| Compound | Space group | Case | Method | Remark | Result | expt. |
|---|---|---|---|---|---|---|
| orthorhombic Sn$_{2}$Ge$_{5}$Si | Aem2, No. 39 | - | PBE+D3 | - | total-energy difference E − E(ordered I-4) 6.725 meV per atom | - |
| anti-K2NiF4-type Ca$_{4}$P$_{2}$O | - | - | GLLB-SC | - | hole effective mass (harmonic mean over directions) 0.620 m_e | - |
| trigonal TiSiC$_{2}$ | P3m1, No. 156 | -1% biaxial strain in the (0001) plane | DFT (LDA) | doubtful | hole effective mass (harmonic mean over directions) 0.721 m_e | - |
| rhombohedral Sc$_{4}$Ti$_{3}$O$_{12}$ | R-3, No. 148 | - | SevenNet-l3i5 (machine-learned potential) | without LO-TO splitting | ω$_{max}$(Γ) 741 1/cm | - |
| InGaAl2Sb4 | Cm | - | PET-OMat-S (machine-learned potential) | - | Hill shear modulus 24.36 GPa; Young's modulus (Voigt–Reuss–Hill average) 61.69 GPa; isotropic Poisson ratio (VRH) 0.266; calculated Vickers hardness (empirical relation) 3.678 GPa; longitudinal wave velocity of the polycrystalline aggregate 4.011 km s⁻¹; aggregate shear-wave velocity V$_{S}$ 2.263 km s⁻¹ | - |
| Mn$_{2}$AlB$_{2}$ MAB phase | - | - | DFT-PBEsol | - | net magnetization 0.15 μB/atom | - |
| hexagonal Gd$_{2}$Au$_{2}$GaSb | P-6m2, No. 187 | - | SevenNet-0 (machine-learned potential) | - | bulk modulus 73 GPa | - |
| monoclinic MgSnGe$_{2}$Sb$_{4}$ | Cm, No. 8 | - | DFT-r2SCAN | - | electronic density of states near the Fermi level (within about 0.2 eV) 0.339 states/eV per atom | - |
| monoclinic SnPtS$_{4}$ | P2/m, No. 10 | - | DFT (LDA) | doubtful: it includes the strain energy of another functional's geometry | ΔE$_{f}$ -0.54 eV/atom | - |
| trigonal V$_{2}$SSe$_{3}$ | P3m1, No. 156 | - | PET-OMat-S (machine-learned potential) | doubtful: it includes the strain energy of another functional's geometry | ΔE$_{f}$ -0.72 eV/atom | - |
| trigonal Pb$_{2}$SnSe$_{3}$ | P-3m1, No. 164 | at 1 GPa | MACE-MPA-0 (machine-learned potential) | without LO-TO splitting | ω$_{max}$(Γ) 164 1/cm | - |
| orthorhombic CuTaS$_{3}$ | Pnma, No. 62 | +1.2% biaxial strain in the (001) plane | DFT-PBEsol | - | theoretical electronic band gap 0.41 eV | CuTaS3 (Pnma): optical gap 1.0 eV (roughly, at an unstated temperature, by diffuse reflectance, on a powder) |
| 4H-Ge | - | -4.5% biaxial strain in the (0001) plane | DFT-PBE | - | cell parameter a 3.890 Å; c-axis length 13.58 Å; density 5.422 g/cc; mean NN distance 2.423 Å; shortest Ge–neighbor distance in the first coordination shell 2.423 Å; maximum first-shell Ge–neighbour separation r$_{max}$ 2.497 Å | unstrained Ge (4-layer polytype, P63/mmc): a = 3.99, c = 13.107 Å (powder X-ray diffraction refinement); unstrained Ge (cubic, Fd-3m): density 5.323 g/cm³ (298 K) |
| VNi3N | Pm-3m | - | revPBE | - | electronic density of states near the Fermi level (within about 0.2 eV) 1.101 states/eV per atom; spin polarization around the Fermi energy 16.92 %; maximum site-projected spin moment 2.139 μB | - |
| monoclinic Na$_{3}$Y$_{3}$Se$_{5}$S | Cm, No. 8 | at 1 GPa | DFT-r2SCAN | without LO-TO splitting | ω$_{max}$(Γ) 248 1/cm | - |
| cubic CsO4Cl | F-43m | +3.6% biaxial strain in the (111) plane | SevenNet-l3i5 (machine-learned potential) | - | strain energy 2.447 meV per atom; half-trace of the in-plane stress tensor (compression negative) 0.480 GPa | - |
| wurtzite BeTe | P6$_{3}$mc, No. 186 | -0.75% biaxial strain in the (0001) plane | DFT-PBE | - | strain energy 1.373 meV per atom; half-trace of the in-plane stress tensor (compression negative) -1.087 GPa | - |
| monoclinic RbKFeF$_{5}$ | C2/m, No. 12 | - | DFT-r2SCAN | - | net magnetization 0.00 μB/atom | - |
| trigonal ZrTiMoN$_{3}$ | P3m1, No. 156 | - | PET-OMat-S (machine-learned potential) | - | lowest zone-center optical phonon frequency (negative if imaginary) 123.4 1/cm | - |
| R-phase BiFeO$_{3}$ | - | +2% biaxial strain in the (0001) plane | MS2 | - | maximum site-projected spin moment 2.091 μB | unstrained BiFeO3 (R3c): ordered moment 3.75 μB (for Fe) |
| Sr2TiSnO6 | P4/mmm | at 5 GPa | DFT-PBEsol | doubtful | conduction-band effective mass 1.70 m_e | - |
| orthorhombic Cd$_{2}$ZnTe$_{3}$ | Imm2, No. 44 | -0.75% uniaxial strain along [001] | MACE-MPA-0 (machine-learned potential) | without LO-TO splitting | ω$_{max}$(Γ) 160 1/cm | - |
| TaW2Nb | F-43m | on the lattice of TaW2Mo | PBE+SOC | - | electronic density of states near the Fermi level (within about 0.2 eV) 0.642 states/eV per atom; mean magnitude of the group velocity on the Fermi surface 7.089 10⁵ m/s | - |
| HgZnS2 | P3m1 | +2.25% shear strain between [1-100] and [11-20] | DFT-PBEsol | - | strain energy 0.706 meV per atom; shear stress τ 0.457 GPa | - |